{"formula": "Ba4Te3S", "sg": "Pm-3m", "xc": "DFT-r2SCAN", "mass density [g/cc]": 4.815, "mean nearest-neighbour distance [Å]": 3.464, "unit-cell parameter a [Å]": 6.928, "average distance d_avg from Te to the 6 nearest atoms [Å]": 3.464, "average distance d_avg from S to the 6 nearest atoms [Å]": 3.464}
{"formula": "Hg4 Se1 Te3", "sg": "Pm, No. 6", "xc": "DFT-r2SCAN", "mass density [g/cc]": 7.712, "mean nearest-neighbour distance [Å]": 2.760, "unit-cell parameter a [Å]": 7.514, "b [Å]": 4.578, "unit-cell parameter c [Å]": 7.914, "lattice angle β of the conventional cell [deg]": 90.04}
{"formula": "Bi1 Cr1 O4", "sg": "C2/c, No. 15", "xc": "DFT-r2SCAN", "mass density [g/cc]": 7.136, "mean nearest-neighbour distance [Å]": 1.823, "unit-cell parameter a [Å]": 7.190, "b [Å]": 11.70, "unit-cell parameter c [Å]": 5.082, "lattice angle β of the conventional cell [deg]": 134.9}
{"formula": "NbTiCN", "sg": "P2/m", "xc": "DFT-PBEsol", "mass density [g/cc]": 6.804, "mean nearest-neighbour distance [Å]": 2.151, "unit-cell parameter a [Å]": 5.305, "b [Å]": 3.060, "unit-cell parameter c [Å]": 5.318, "lattice angle β of the conventional cell [deg]": 109.4}
{"formula": "Co4 Ge4 Nb1 Ta3", "sg": "P-43m, No. 215", "case": "-0.5% axial strain in the [110] direction", "xc": "DFT-HSE06", "mass density [g/cc]": 10.76, "mean nearest-neighbour distance [Å]": 2.437, "minimum first-shell distance around Ta [Å]": 2.438, "maximum first-shell bond length around tantalum [Å]": 2.447, "mean transverse strain ε_trans [%]": 0.133}
{"formula": "Al4 As3 P1 Si4", "sg": "Cm, No. 8", "xc": "DFT-r2SCAN", "mass density [g/cc]": 3.040, "mean nearest-neighbour distance [Å]": 2.388, "unit-cell parameter a [Å]": 20.58, "b [Å]": 3.933, "unit-cell parameter c [Å]": 6.806, "lattice angle β of the conventional cell [deg]": 109.3}
{"formula": "GeSb", "sg": "Fm-3m", "xc": "DFT-r2SCAN", "mass density [g/cc]": 6.726, "mean nearest-neighbour distance [Å]": 2.884, "unit-cell parameter a [Å]": 5.769, "mean distance between the germanium site and the 6 closest atoms [Å]": 2.884}
{"formula": "Fe2 Si1 Sn3", "sg": "I4mm, No. 107", "xc": "DFT-r2SCAN", "mass density [g/cc]": 7.306, "mean nearest-neighbour distance [Å]": 2.622, "unit-cell parameter a [Å]": 4.349, "unit-cell parameter c [Å]": 11.92, "average distance d_avg from Si to the 5 nearest atoms [Å]": 2.573, "average distance d_avg from Sn to the 5 nearest atoms [Å]": 2.762}
{"formula": "BaLaBS4", "sg": "C2/m", "xc": "DFT-r2SCAN", "mass density [g/cc]": 3.993, "mean nearest-neighbour distance [Å]": 2.312, "unit-cell parameter a [Å]": 14.57, "b [Å]": 6.217, "unit-cell parameter c [Å]": 7.770, "lattice angle β of the conventional cell [deg]": 101.0}
{"formula": "C9 Si1", "sg": "R3m, No. 160", "xc": "DFT-r2SCAN", "mass density [g/cc]": 3.447, "mean nearest-neighbour distance [Å]": 1.560, "unit-cell parameter a [Å]": 2.638, "unit-cell parameter c [Å]": 32.64, "mean distance between the carbon site and the 4 closest atoms [Å]": 1.608}
{"formula": "Ge2 Mo2 Ta1 Zr1", "sg": "P4mm, No. 99", "xc": "DFT-r2SCAN", "mass density [g/cc]": 10.00, "mean nearest-neighbour distance [Å]": 2.686, "unit-cell parameter a [Å]": 3.745, "unit-cell parameter c [Å]": 7.211, "mean distance between the molybdenum site and the 8 closest atoms [Å]": 2.679}
{"formula": "Pt1 Si1 Ta1", "sg": "Pnma, No. 62", "xc": "DFT-r2SCAN", "mass density [g/cc]": 14.80, "mean nearest-neighbour distance [Å]": 2.472, "unit-cell parameter a [Å]": 6.442, "b [Å]": 3.804, "unit-cell parameter c [Å]": 7.399, "mean distance between the tantalum site and the 15 closest atoms [Å]": 2.972, "expt.": "a = 6.406, b = 3.805, c = 7.38 Å (powder XRD, on the paper's own axes)"}
{"formula": "TaNb2AsSb2", "sg": "Imm2", "xc": "DFT-r2SCAN", "mass density [g/cc]": 9.448, "mean nearest-neighbour distance [Å]": 2.721, "unit-cell parameter a [Å]": 3.610, "b [Å]": 3.611, "unit-cell parameter c [Å]": 36.95, "mean distance between the antimony site and the 6 closest atoms [Å]": 2.781}
{"formula": "Mg2HgSn", "sg": "Fm-3m", "xc": "DFT-r2SCAN", "mass density [g/cc]": 6.857, "mean nearest-neighbour distance [Å]": 3.070, "unit-cell parameter a [Å]": 7.090, "mean distance between the tin site and the 8 closest atoms [Å]": 3.070}
{"formula": "Cs1 I1 O1 S2", "sg": "Cm, No. 8", "xc": "DFT-r2SCAN", "mass density [g/cc]": 3.734, "mean nearest-neighbour distance [Å]": 2.386, "avg. NN distance (O) [Å]": 1.821, "avg. NN distance (S) [Å]": 2.308}
{"formula": "Be1 Mg3 S3 Se1", "sg": "Cm, No. 8", "xc": "DFT-r2SCAN", "mass density [g/cc]": 2.501, "mean nearest-neighbour distance [Å]": 2.303, "unit-cell parameter a [Å]": 14.52, "b [Å]": 3.895, "unit-cell parameter c [Å]": 6.812, "lattice angle β of the conventional cell [deg]": 117.6}
{"formula": "O1 S1 Sr1 Zn1", "sg": "P63mc, No. 186", "xc": "DFT-r2SCAN", "mass density [g/cc]": 4.335, "mean nearest-neighbour distance [Å]": 2.149, "unit-cell parameter a [Å]": 3.914, "unit-cell parameter c [Å]": 11.61, "expt.": "a = 3.904 Å (X-ray diffraction)"}
{"formula": "Al1 Cu2 In1 Ni2 Ti2", "sg": "P-4m2, No. 115", "xc": "DFT-r2SCAN", "mass density [g/cc]": 7.340, "mean nearest-neighbour distance [Å]": 2.572, "unit-cell parameter a [Å]": 4.237, "unit-cell parameter c [Å]": 6.076, "mean distance between the nickel site and the 13 closest atoms [Å]": 2.742}
{"formula": "Ge1 Mo1 Ru1", "sg": "P-6m2, No. 187", "xc": "DFT-r2SCAN", "mass density [g/cc]": 10.30, "mean nearest-neighbour distance [Å]": 2.563, "unit-cell parameter a [Å]": 4.229, "unit-cell parameter c [Å]": 2.806, "mean distance between the molybdenum site and the 14 closest atoms [Å]": 2.815}
{"formula": "B1 C1 Ta2", "sg": "P-3m1, No. 164", "xc": "DFT-PBEsol", "mass density [g/cc]": 13.14, "mean nearest-neighbour distance [Å]": 2.292, "unit-cell parameter a [Å]": 3.149, "unit-cell parameter c [Å]": 11.32, "mean distance between the boron site and the 6 closest atoms [Å]": 2.331}
{"formula": "ZnIn2O4", "sg": "Cmcm", "xc": "DFT-HSE06", "mass density [g/cc]": 7.291, "mean nearest-neighbour distance [Å]": 2.124, "unit-cell parameter a [Å]": 3.077, "b [Å]": 10.27, "unit-cell parameter c [Å]": 10.35, "mean distance between the indium site and the 6 closest atoms [Å]": 2.177}
{"formula": "Cs1 I6 Nb1", "sg": "R-3m, No. 166", "xc": "DFT-r2SCAN", "mass density [g/cc]": 4.087, "mean nearest-neighbour distance [Å]": 2.983, "unit-cell parameter a [Å]": 8.000, "unit-cell parameter c [Å]": 21.71, "mean first-shell distance at the I site [Å]": 2.769}
{"formula": "CdGa2SiO6", "sg": "R3", "xc": "DFT-HSE06", "mass density [g/cc]": 6.296, "mean nearest-neighbour distance [Å]": 1.862, "unit-cell parameter a [Å]": 5.020, "unit-cell parameter c [Å]": 13.63, "average distance d_avg from Ga to the 6 nearest atoms [Å]": 2.014}
{"formula": "Ca1 Ga2 Pt2 Sc1", "sg": "P-3m1, No. 164", "xc": "DFT-r2SCAN", "mass density [g/cc]": 8.802, "mean nearest-neighbour distance [Å]": 2.706, "unit-cell parameter a [Å]": 4.372, "unit-cell parameter c [Å]": 7.006, "mean distance between the calcium site and the 14 closest atoms [Å]": 3.293}
{"formula": "La2 Nb1 O8 V1", "sg": "I-4m2, No. 119", "xc": "DFT-r2SCAN", "mass density [g/cc]": 4.801, "mean nearest-neighbour distance [Å]": 1.895, "unit-cell parameter a [Å]": 7.522, "unit-cell parameter c [Å]": 6.720, "average distance d_avg from V to the 4 nearest atoms [Å]": 1.720, "average distance d_avg from Nb to the 4 nearest atoms [Å]": 1.845}
{"formula": "As1 B2 P1", "sg": "R3m, No. 160", "case": "superlattice with 1/1 periodicity", "xc": "DFT-r2SCAN", "mass density [g/cc]": 4.181, "mean nearest-neighbour distance [Å]": 1.986, "unit-cell parameter a [Å]": 3.296, "unit-cell parameter c [Å]": 16.15, "average distance d_avg from P to the 4 nearest atoms [Å]": 1.991, "average distance d_avg from As to the 4 nearest atoms [Å]": 2.046}
{"formula": "La1 O6 Ru1 Sr2", "sg": "P-1, No. 2", "xc": "DFT-r2SCAN", "remark": "not the ground state", "mass density [g/cc]": 5.758, "mean nearest-neighbour distance [Å]": 2.116, "unit-cell parameter a [Å]": 5.800, "b [Å]": 5.875, "unit-cell parameter c [Å]": 5.990, "mean distance between the strontium site and the 12 closest atoms [Å]": 2.995}
{"formula": "reidite (ZrSiO4)", "sg": "I41/a", "xc": "DFT-r2SCAN", "mass density [g/cc]": 5.147, "mean nearest-neighbour distance [Å]": 1.732, "unit-cell parameter a [Å]": 4.739, "unit-cell parameter c [Å]": 10.53, "mean distance between the silicon site and the 4 closest atoms [Å]": 1.649, "expt.": "density = 5.16 g/cm³ (reidite, scheelite type), a = 4.73, c = 10.48 Å (scheelite-type, high-pressure phase)"}
{"formula": "Ag2 In1 Sn3", "sg": "Fmm2, No. 42", "xc": "DFT-r2SCAN", "mass density [g/cc]": 8.125, "average distance d_avg from In to the 15 nearest atoms [Å]": 3.422, "average distance d_avg from Sn to the 15 nearest atoms [Å]": 3.422}
{"formula": "As1 Mg1 Rb1", "sg": "P4/nmm, No. 129", "xc": "DFT-r2SCAN", "mass density [g/cc]": 3.567, "mean nearest-neighbour distance [Å]": 3.001, "unit-cell parameter a [Å]": 4.603, "unit-cell parameter c [Å]": 8.115, "mean distance between the arsenic site and the 4 closest atoms [Å]": 2.721}
{"formula": "S1 Zn1", "sg": "I4/m, No. 87", "xc": "DFT-r2SCAN", "mass density [g/cc]": 3.476, "mean nearest-neighbour distance [Å]": 2.282, "unit-cell parameter a [Å]": 9.857, "unit-cell parameter c [Å]": 3.833, "mean distance between the sulfur site and the 4 closest atoms [Å]": 2.347, "expt.": "S1 Zn1 (α (hexagonal), P63mc): density = 4.09 g/cm³ (theoretical density)"}
{"formula": "Cr3Si-type Nb3Si", "xc": "DFT-r2SCAN", "mass density [g/cc]": 7.689, "mean nearest-neighbour distance [Å]": 2.624, "unit-cell parameter a [Å]": 5.098, "mean distance between the niobium site and the 14 closest atoms [Å]": 2.962, "expt.": "a = 5.12 Å (A15, metastable, made by explosive compression); Nb3Si (Ni3P type): density = 7.3 g/cm³"}